First-principles data

Within r2SCAN, CeTmS3 [P21/m] is found to have a volume of 22.9 Å³ per atom. When CeTmS3 (Pnma) is measured, the volume is 22.97 Å³/atom (193 K, diffraction).
ScTiC2 [P63/mmc] was studied in r2SCAN, where its mean Bader basin volume (Sc) equals 9.9 Å³, its mean Bader basin volume (Ti) equals 8.7 Å³ and its mean Bader basin volume (C) equals 13.4 Å³.
Within r2SCAN, the 193Ir Mössbauer resonance in VWNiIr [Pmmm] is found to have an isomer shift against Ir metal (Ir) of 1.55 mm/s.
Within r2SCAN+SOC, PbSc2Se4 [Pnma] is found to have a valence spin splitting of 0.00 meV, a valence spin splitting coefficient α of 0.00 eV Å, a conduction spin splitting of 0.00 meV and a conduction spin splitting coefficient α of 0.00 eV Å.